| formula | symmetry | system | theory | remark | result | observed |
|---|---|---|---|---|---|---|
| MgHgSn2As2P2 | C2, No. 5 | - | MACE-MPA-0 (machine-learned potential) | - | volume 27.1 Å³/atom | - |
| Mg3Hf2TiIr3Al3 | Imm2, No. 44 | under biaxial strain of +1.5% in the (001) plane, other dimensions fixed | HSE06 | - | calculated smallest direct gap 1.676 eV | - |
| MgSiO3 | R32, No. 155 | - | mBJ | - | hole mass (harmonic mean over directions) 3.342 m_e | - |
| Ca3GeO | Imma, No. 74 | biaxially strained by +2.25% in the (001) plane | PBEsol | without LO-TO splitting | top optical phonon 368 cm-1 | - |
| Rb2TeO4 | I4/mmm | - | PBEsol | - | hole mass (harmonic mean over directions) 2.259 m_e; shear modulus (Hill average) 35.80 GPa; Young's modulus (Hill average) 89.69 GPa; elastic constant C11 184.5 GPa; elastic constant C12 27.49 GPa | - |
| SrCdC2N4 | Cmcm, No. 63 | - | r2SCAN | - | mean electronic relative permittivity 3.308; long-wavelength refractive index (mean over directions) 1.819 | - |
| Na2SnTeO6 | R-3, No. 148 | - | HSE06 | - | calculated smallest direct gap 2.852 eV | - |
| InGa2Al3P6 | P-4m2, No. 115 | pressurized to 1 GPa | r2SCAN | without LO-TO splitting | top optical phonon 474 cm-1 | - |
| Y3Cu2Ag | P4/mmm, No. 123 | - | PET-MAD-S 1.6 (machine-learned potential) | - | elastic constant C44 31.70 GPa; Poisson's ratio (Hill average) 0.306; longitudinal speed of sound in a polycrystal 4.161 km/s; transverse speed of sound in a polycrystal 2.200 km/s; elastic Debye temperature 262.0 K | - |
| La3CaAu | Pm-3m | - | PBEsol | - | volume 39.8 Å³/atom | - |
| Zr2MoPd | P4/mmm, No. 123 | - | PBEsol | - | lowest optical phonon at the zone centre (negative if imaginary) 97.56 cm⁻¹ | - |
| Al5P3As2 | C2, No. 5 | - | MACE-MPA-0 (machine-learned potential) | - | lowest optical phonon at the zone centre (negative if imaginary) 127.4 cm⁻¹ | - |
| Y2MgAl | P4/mmm, No. 123 | keeping the Y2ZnAl lattice | PBEsol | - | density of states within about 0.2 eV of the Fermi level 0.703 states/eV per atom; mean Fermi velocity 2.807 10⁵ m/s; Drude plasma energy (mean over directions) 2.913 eV; Drude plasma energy (in the basal plane) 2.769 eV; Drude plasma energy (along c) 3.181 eV; resistivity times mean free path, ρλ (mean over directions) 19.98 10⁻¹⁶ Ω m² | - |
| Y2PdAg | Fm-3m, No. 225 | - | r2SCAN+rVV10 | - | volume 22.2 Å³/atom | - |
| LN-type ZnTiO3 | - | +0.8% uniaxial strain parallel to [1-100] | r2SCAN | - | lattice constant a 5.109 Å; lattice constant c 13.72 Å; density 5.208 g/cm³; mean distance to the nearest neighbour 1.888 Å; shortest distance from O to its first shell of neighbours 1.855 Å; longest distance from O to its first shell of neighbours 2.251 Å | unstrained ZnTiO3 (LiNbO3 type, R3c): a = 5.095, c = 13.718 Å; unstrained ZnTiO3 (R-3): density = 5.12 g/cm³ (298 K) |
| NaH2I | Pmmn | - | r2SCAN+D3(BJ) | - | lowest optical phonon at the zone centre (negative if imaginary) -164.6 cm⁻¹; mean electronic relative permittivity 2.512; long-wavelength refractive index (mean over directions) 1.585 | - |
| A15 Mo3Sn | - | - | LDA | - | density of states within about 0.2 eV of the Fermi level 0.611 states/eV per atom | - |
| TiZnSi | Cmcm, No. 63 | - | PBEsol | - | density of states within about 0.2 eV of the Fermi level 0.644 states/eV per atom; shear modulus (Hill average) 60.32 GPa; Young's modulus (Hill average) 154.5 GPa; Drude plasma energy (mean over directions) 3.883 eV; resistivity times mean free path, ρλ (mean over directions) 13.48 10⁻¹⁶ Ω m²; Poisson's ratio (Hill average) 0.281 | - |
| In3GaPSb3 | Pm, No. 6 | - | HSE06 | - | energy of formation -0.21 eV/atom | - |
| BaScAgTe2Se | Cmcm | - | SG4 | - | energy of formation -1.24 eV/atom | - |
| Sc2Se2Te | Immm, No. 71 | biaxially strained by +0.5% in the (100) plane | PBEsol | - | calculated smallest direct gap 1.095 eV | - |
| HfTi3Mo2Pt2 | I4mm, No. 107 | - | PBEsol | - | volume 15.9 Å³/atom | - |
| YSc3O8 | Cm | +1.6% biaxial strain in the (010) plane, other dimensions held | r2SCAN | - | lowest optical phonon at the zone centre (negative if imaginary) 148.1 cm⁻¹; mean electronic relative permittivity 4.326; long-wavelength refractive index (mean over directions) 2.080 | - |
| Rb2ZrCl6 | P-3m1, No. 164 | - | PET-OMat-S (machine-learned potential) | - | volume 31.2 Å³/atom | Rb2ZrCl6 (Fm-3m): volume = 29.29 Å³/atom (diffraction) |